V2Ni6Pt in C2/m / DFT (r2SCAN) / cell volume per atom 11.4 Å^3/atom
Ru2Sm5O12 in C2/m / DFT (r2SCAN) / cell volume per atom 13.9 Å^3/atom
SnPd2Sb in Pbcm / DFT (r2SCAN) / cell volume per atom 20.3 Å^3/atom
Pd2PuGeSi in I4mm / DFT (r2SCAN) / cell volume per atom 17.9 Å^3/atom
C7H8Br2Pd in Pnma / r2SCAN+rVV10 / cell volume per atom 11.4 Å^3/atom
ZnAg2Y8 in C2/m / DFT (r2SCAN) / cell volume per atom 27.9 Å^3/atom
SnCrMnO6 in P4_2nm / r2SCAN+U / cell volume per atom 10.2 Å^3/atom
MnAg2TlBr6 in R3 / r2SCAN+U+rVV10 / cell volume per atom 28.3 Å^3/atom
W6VNb in Cmmm / DFT (r2SCAN) / cell volume per atom 15.8 Å^3/atom
PtTi2ScN in I4/mcm / DFT (r2SCAN) / cell volume per atom 14.4 Å^3/atom
Ag2Po in P2_1/c / DFT (r2SCAN) / cell volume per atom 24.4 Å^3/atom
GaMn3N in Pm-3m / DFT (r2SCAN) / cell volume per atom 12.7 Å^3/atom [observed: volume = 11.85 Å³/atom (diffraction)]
InLa4Cl5 in C2/m / r2SCAN+rVV10 / cell volume per atom 30.6 Å^3/atom
Y3La3Ca in P-1 / DFT (r2SCAN) / cell volume per atom 36.8 Å^3/atom
C6H4Cl2 in P2_1/c / r2SCAN+rVV10 / cell volume per atom 12.2 Å^3/atom
SnSc3K3Se8 in R-3m / r2SCAN+rVV10 / cell volume per atom 27.3 Å^3/atom
Al4AuCu3Sr2 in P-4m2 / DFT (r2SCAN) / cell volume per atom 19.7 Å^3/atom
Ir2Ba5 in C2/c / DFT (r2SCAN) / cell volume per atom 38.1 Å^3/atom
Cr2CAs in R-3m / DFT (r2SCAN) / cell volume per atom 12.1 Å^3/atom
PdSr2P2 in C2/m / DFT (r2SCAN) / cell volume per atom 23.8 Å^3/atom
Na6Mg2C4O16S in Fd-3 / DFT (r2SCAN) / cell volume per atom 11.4 Å^3/atom [observed: volume = 11.59 Å³/atom (298 K, diffraction)]
Ti3WMn2 in P4/mmm / DFT (r2SCAN) / cell volume per atom 15.5 Å^3/atom
MgPd2Ga2 in C2/c / DFT (r2SCAN) / cell volume per atom 16.0 Å^3/atom
C16H13BrFN3O2S in P-1 / r2SCAN+rVV10 / cell volume per atom 10.8 Å^3/atom